Compound, Space group, Case, Theory, Remark, Result, observed
CoNi2Zn, "P4/mmm, #123", "(110) face, 3.6 Å film", PBEsol+DMFT, -, largest lasting moment of a d shell in the paramagnet 1.682 μB; largest instantaneous moment of a d shell 1.877 μB, -
Mn2AlSi, P4/mmm, "As substituting for Si, 1 in 8", GGA-PBEsol, -, substitution energy 1.01 eV, -
Hf2SSe3, Pmn21, "sheet, 1 layer", HSE06+D3, -, calculated band gap 1.35 eV, "bulk Hf2SSe3 (alloy, P-3m1): band gap 1.35 eV (300 K, optical absorption edge)"
Ni2AuIn2, P4/mbm, -, r2SCAN+rVV10, -, density of states within about 0.4 eV of the Fermi level 0.483 states/eV per atom, -
CdAlAsSe, R3m, "Sn substituting for Al, 1 in 7", PET-OMat-S+D3(BJ) (machine-learned potential), -, substitution energy 1.30 eV, -
ScBi2InO6, R3, "Cd substituting for Bi (site 2 of 2), 1 in 8", r²SCAN, -, substitution energy 1.43 eV, -
Pt5Al, "P-62m, #189", "(10-10) face, 12.4 Å film", WC, doubtful: it includes the strain energy of another functional's geometry, surface energy 2.37 J/m², -
α-PbO2-type TiO2, -, -, GGA-PBEsol, -, energy of formation -3.15 eV per atom, TiO2 (phase not stated): formation enthalpy -944.7 kJ/mol (298 K)
MoCo2Ni, "I-4m2, #119", "(100) face, 5.3 Å film", GGA-PBEsol, -, net moment 0.42 μB per atom, -
Mn2FeCo, Pmm2, -, GGA-PBEsol, -, lattice constant a 2.436 Å; lattice constant b 3.877 Å; lattice constant c 4.249 Å, -
La2Rh3Ge, "R-3m, #166", "In(Ge) center, 1 in 4", HSE, -, substitution energy 0.84 eV, -
ordered InP0.5As0.5, "P3m1, #156", "Te(P) center (site 3 of 4), 1 in 12", AM05, doubtful: it includes the strain energy of another functional's geometry, substitution energy 0.50 eV, -
AgCu2Al, "P4mm, #99", -, SevenNet-0 (machine-learned potential), doubtful: it relaxed to a cell whose proportions differ from the given one's by over 8%, energy of formation -0.08 eV per atom, -
ordered Hf0.25Zr0.75S2, "R-3m, #166", -, LDA, -, elastic constant C13 12.51 GPa; elastic constant C33 40.53 GPa; elastic constant C44 3.46 GPa; Poisson's ratio (Hill average) 0.296, -
LiGaO2, "I-42d, #122", "(110) face, 7.9 Å film", HISS, doubtful: it includes the strain energy of another functional's geometry, surface energy 1.44 J/m², -
TiCu3Ni2, "R3m, #160", -, r²SCAN, -, density 8.208 g/cm³; mean distance to the nearest neighbour 2.455 Å; lattice constant a 4.656 Å; lattice constant c 11.50 Å; mean distance from Cu to its 6 nearest neighbours 2.333 Å; mean distance from Ni to its 6 nearest neighbours 2.532 Å, -
Rb3AuSn4, Pmmn, "(100) surface, 10.6 Å film", HSE, -, mean distance to the nearest neighbour 3.071 Å; distance between the film's outermost nuclei 10.45 Å; shortest distance between two atoms 2.802 Å, -
C15 LaPt2, Fd-3m, "Ni substituting for Pt, 1 in 16", HSE, -, substitution energy 1.25 eV, -
MgVO3, "Cmcm, #63", "Se(Mg) center, 1 in 8", HSE, -, calculated gap between filled and empty levels 1.274 eV; net spin moment of the cell 6 μB; largest spin moment on one atom 0.800 μB, -
BaPtGa, "P213, #198", "neutral V(Ga) center, 24-atom cell, from the pure elements", PET-OMAD-S (machine-learned potential), -, defect formation energy 2.18 eV, -
LaAgCdP2, "P3m1, #156", "neutral V(P) center (next to 3 Ag, 1 Cd and 3 La), 45-atom cell", r2SCAN+D3(BJ)-ATM, doubtful, net spin moment of the cell 0.250 μB; largest spin moment on one atom 0.027 μB, -
Sn, -, "thin film exposing the (110) face, about 8 Å thick", rMS-RPBEl, -, calculated band gap 0.00 eV, -
ordered SnS1.5Se0.5, "Cm, #8", "free-standing 2D crystal, 2 layers", LDA, doubtful, mean electron mass 0.36 electron masses, -
ScBi4SbTe9, Cm, "sheet, 1 layer", LDA, doubtful, electron affinity 4.46 eV, -
In3GaP2Sb2, R3m, -, GGA-PBEsol, -, elastic Debye temperature 246.0 K, -
La4Y4SnGe3O2, Amm2, -, SevenNet-0 (machine-learned potential), -, transverse speed of sound in a polycrystal 1.733 km/s; elastic Debye temperature 198.0 K, -
Cd8S6SeTe, R3m, "neutral Te-on-Cd antisite (site 4 of 8), 48-atom cell", HSE, -, mean outward shift of the defect site's first shell of neighbours 0.196 Å; largest shift of a host atom 0.221 Å, -
CsRbTeF6, P3, "neutral F interstitial, 27-atom cell, from the pure elements", BLYP, doubtful: it includes the strain energy of another functional's geometry, defect formation energy -0.21 eV, -
Sr4PdZn3, Pmm2, "Au substituting for Zn (site 3 of 3), 1 in 12", r²SCAN, -, substitution energy -1.27 eV, -
TaW3S3Se5, "P1, #1", "vanadium-for-tungsten substitution (next to 1 S and 5 Se), 1 in 6", r2SCAN+D3(BJ), -, substitution energy -0.25 eV, -
1T-SnSe2, P-3m1, "P substituting for Sn, 1 in 9", r2SCAN+D3(BJ), -, lattice constant a 3.788 Å; lattice constant c 6.223 Å; mean distance from the doped site to its 6 nearest neighbours 2.565 Å; change in volume per atom -1.984 %, -
Sc6ZnTe2, "P-62m, #189", "(10-10) face, 20.0 Å film", r²SCAN, -, calculated band gap 0.00 eV, -